First-principles data

Q: What does BLYP give for disodium trititanate in P2_1/m, No. 11?
A: The unit-cell parameter a is 8.740 Å, the b is 3.824 Å, the lattice parameter c is 9.365 Å and the lattice angle β is 101.95 deg.

Task: estimate the r2SCANh result for ilmenite nickel titanium trioxide in R-3, No. 148.
Answer: computed minimum direct band gap 3.83 eV

Q: What does HSEsol give for delafossite PdCrO2?
A: The orientation-averaged shear modulus G is 82.4 GPa, the tensile modulus (isotropic) is 218 GPa, the isotropic Poisson's ratio is 0.326, the elastic stiffness coefficient c11 is 284 GPa, the elastic stiffness coefficient c12 is 112 GPa and the elastic stiffness coefficient c13 is 152 GPa.

Task: estimate the MS2 result for perovskite barium metastannate.
Answer: formation energy -2.30 eV per atom

Q: What does B3LYP give for TlHgCl3 in Pnma, No. 62 (remark: it relaxed far from the starting structure)?
A: The unit-cell parameter a is 10.462 Å, the b is 4.635 Å and the lattice parameter c is 14.657 Å.
In the lab, it shows a = 9.16, b = 4.355, c = 14.04 Å (powder X-ray diffraction, on the paper's own axes).

Task: estimate the r2SCAN0 result for CsGdHgSe3 in Cmcm, No. 63.
Answer: spin magnetic moment of Gd 7.03 Bohr magnetons

Task: estimate the r2SCANh result for CsSCN in Pnma.
Answer: formation energy -0.56 eV per atom
In experiments on it, the formation enthalpy is -50 kcal/mol (298 K, thiocyanate).

Q: What does optB86b-vdW give for brannerite-type magnesium metavanadate?
A: The formation energy is -2.61 eV per atom.
In the lab, it shows a formation enthalpy of -526.19 kcal/mol (298 K).

Q: What does rev-vdW-DF2 give for rocksalt argentous fluoride in Fm-3m, No. 225 (remark: the same as its TO mode, since it is a metal in this method)?
A: The ω_LO(q → 0) is 182 cm-1.
Experiment gives it a zone-centre LO phonon of 9.6 THz (NaCl structure).

Task: estimate the r2SCAN+D3 result for NaCl-type ytterbium(II) selenide.
Answer: computed band gap E_g 0.00 eV
In experiments on it, the optical gap is 1.5 eV (optical absorption).

Q: What does vdW-DF3-opt2 give for zincblende zinc monosulfide in F-43m, No. 216?
A: The formation energy is -0.86 eV per atom.
Experiment gives it a formation enthalpy of -205.98 kJ/mol, or -1.0674 eV/atom (sphalerite, 298.15 K).

Task: estimate the RPBE result for pyrite-type NiS2 in Pa-3.
Answer: bulk elastic modulus 80 GPa
Experimentally, it has a bulk modulus of 109 GPa (vaesite, isothermal, linear P-V fit to 4 GPa, static compression).

Task: estimate the GGA-PBEsol result for Re2O7 in P212121.
Answer: volume 15.2 Å3/atom
Measurements on Re2O7 (P212121) find a volume of 14.38 Å³/atom (diffraction).

Task: estimate the DD-r2SCANH result for In4Te3 in Pnnm (on the r2SCAN+rVV10 structure) (remark: without spin–orbit coupling, which may invert its bands).
Answer: computed band gap E_g 0.52 eV
As measured, In4Te3 (Pnnm) has a band gap of 0.48 eV (In4Se3 type, orthorhombic, direct).

Q: What does DD-RSH-CAM with spin-orbit coupling give for zinc-blende ZnSe in F-43m (on the r2SCAN structure)?
A: The computed band gap E_g is 2.91 eV.
Experimentally, ZnSe (F-43m) has a band gap of 2.58 eV (298 K, direct).

Q: What does revPBE give for chalcopyrite zinc germanium diarsenide in I-42d, No. 122?
A: The volume is 24.0 Å3/atom.
In experiments on ZnGeAs2 (I-42d), the volume is 22.40 Å³/atom (diffraction).